PBE run on MoP [P-6m2], (11-20) surface, 4.8 Å film (remark: doubtful: it includes the strain energy of another functional's geometry) finished: surface energy γ = 2.24 J/m^2
r2SCAN run on ilmenite-type LiNbO₃(0001), thickness t = 4.7 Å finished: ionization energy = 6.92 eV
MACE-MPA-0 (machine-learned potential) run on O₆Pb₂ScTa [Amm2, #38], copper substituting for lead (Cu(Pb)), on 1 of 8 sublattice sites finished: energy of substitution = 2.53 eV
WC run on AsGa₂In₂P₃ [Amm2, #38] finished: conduction-band effective mass = 0.05 mₑ
HSE06 run on ReSTe [F-43m] finished: calculated E_gap = 0.60 eV
r2SCAN run on IrO₄Ta [Pmn2₁, #31], vanadium substituting for tantalum, on 1 of 4 sublattice sites finished: energy of substitution = -0.12 eV
HSE06@PBE run on O₆P₂Zn(001) [C2/c, #15], thickness t = 9.5 Å finished: calculated E_gap = 4.34 eV
SevenNet-0+D3(BJ) (machine-learned potential) run on CuInS₂ [Ama2, #40] finished: average volume per atom = 20.8 Å^3/atom; vs measured: CuInS2 (I-42d): volume = 21.22 Å³/atom (diffraction)
PET-OMat-S (machine-learned potential) run on Cs₂I₆PbSn [Pmn2₁, #31] finished: compression modulus = 9 GPa
CHGNet 0.3.0 (machine-learned potential) run on L21 Mn₂SiV(110), thickness t = 4.0 Å finished: surface energy γ = 1.49 J/m^2
LDA run on beta-N₄Si₃, neutral nitrogen on the silicon site (N(Si)), N-rich case, periodic cell with 28 atoms (remark: doubtful: it includes the strain energy of another functional's geometry) finished: defect formation enthalpy ΔHf = 5.60 eV
AM05 run on Ge₃Si₅Ta₂W₂ [Pm, #6], aluminum substituting for silicon (Al(Si)) (site 4 of 5), 20% Al doping finished: density of states within about 0.4 eV of the Fermi energy = 0.297 states/eV per atom
r²SCAN+rVV10 run on Ge₃N₈Si₃ [P-6, #174], neutral nitrogen vacancy (V(N)) (next to 3 Si), 28-atom simulation cell (remark: doubtful) finished: cell spin magnetic moment = 1 Bohr magnetons
r2SCAN run on K₄P₂Zn(11-20) [R-3m, #166], thickness t = 14.2 Å finished: surface energy γ = 0.35 J/m^2
PBEsol run on MoSi₆W₂ [C222, #21] finished: E_f = -0.44 eV/atom
PBE0@PBE run on BiSSbTe₂ [Pm, #6] finished: calculated Eg (direct) = 1.181 eV